Task: estimate the HSE06@PBE result for PbGe2SiS5 [Cm].
Answer: calculated direct band gap 1.784 eV

Q: What does HSE06@PBE give for elpasolite Cs₂LiLuCl₆?
A: The calculated direct band gap is 6.879 eV.

Task: estimate the PBE+D3(BJ) result for germanium(IV) oxide [P3̄m1].
Answer: calculated direct band gap 3.179 eV
Experimentally, GeO2 (rutile, P42/mnm) has a band gap of 4.68 eV.

Q: What does B3LYP give for Ga₃As₂Sb [I4̄m2]?
A: The calculated direct band gap is 1.043 eV.

Q: What does GW (G0W0 from PBE) give for cuprite red copper oxide?
A: The calculated direct band gap is 1.008 eV.
In the lab, it shows a band gap of 2.17 eV (0 K).

Task: estimate the LDA result for ordered Sc₀.₅Al₁.₅BN₃ [Cm].
Answer: calculated direct band gap 1.470 eV

Task: estimate the PBE result for Li₂BiSbO₆ [P4/m] (at 9 GPa).
Answer: calculated direct band gap 0.814 eV

Q: What does HSE06@PBE give for dolomite-type CaB₂SnO₆?
A: The calculated direct band gap is 5.803 eV.

Q: What does PBEsol give for a 2D form of YSbTe₂Se?
A: The calculated direct band gap is 1.229 eV.

Q: What does GW (G0W0 from PBE) give for Rb2TaNbO6 [Fm-3m]?
A: The calculated direct band gap is 2.489 eV.

Q: What does HSE06 give for ordered Cd₀.₄Zn₀.₆S₀.₈Se₀.₂ [R3m] (at 1 GPa)?
A: The calculated direct band gap is 2.386 eV.

Task: estimate the PBEsol result for dirubidium trisulfide [Cmc2₁] (keeping the K₂S₃ lattice).
Answer: calculated direct band gap 1.267 eV

Q: What does PBEsol give for YCu₂InO₄ [P3̄m1]?
A: The calculated direct band gap is 0.838 eV.

Task: estimate the PBE result for Y₂AlN₃ [P3̄m1] (at 10 GPa).
Answer: calculated direct band gap 1.349 eV

Task: estimate the PBEsol result for Sn₂PbZrO₆ [Fm3̄m].
Answer: calculated direct band gap 1.743 eV

Task: estimate the PBEsol result for α-cristobalite silicon(IV) oxide.
Answer: calculated direct band gap 5.516 eV
In experiments on SiO2 (P42/mnm), the optical gap is 8.75 eV (single crystal, 290 K, optical absorption threshold).

Task: estimate the GW (G0W0 from PBE) result for ordered AlP₀.₅As₀.₅ [Pmn2₁].
Answer: calculated direct band gap 2.073 eV

Task: estimate the vdW-DF-cx result for 2H-carborundum (wurtzite-type initial configuration).
Answer: calculated direct band gap 3.905 eV
Experiment gives SiC (cubic, F-43m) a smallest direct gap of 6.0 eV (300 K).

Task: estimate the r2SCAN+D3(BJ) result for GaBP₂ [P3m1].
Answer: calculated direct band gap 1.316 eV

Task: estimate the HSEsol result for HfSnPtSe₆ [P3m1] ([11̄00] axis strained uniaxially by +1%) (remark: doubtful: the step to a band edge, which was taken from another method's bands, may not hold here).
Answer: calculated direct band gap 1.325 eV

Task: estimate the LDA result for InAl2N3 [Immm].
Answer: calculated direct band gap 2.419 eV

Task: estimate the PBEsol+D3 result for In₃Al₃P₂As₄ [Cm] (+1.6% (010) biaxial strain).
Answer: calculated direct band gap 0.742 eV

Task: estimate the PBEsol result for ScInAlN₃ [I4mm] (+2% uniaxial deformation along [110], cell otherwise fixed).
Answer: calculated direct band gap 0.924 eV

Q: What does PBE0@PBE give for ordered SnS₁.₇₅Se₀.₂₅ [R3m]?
A: The calculated direct band gap is 2.462 eV.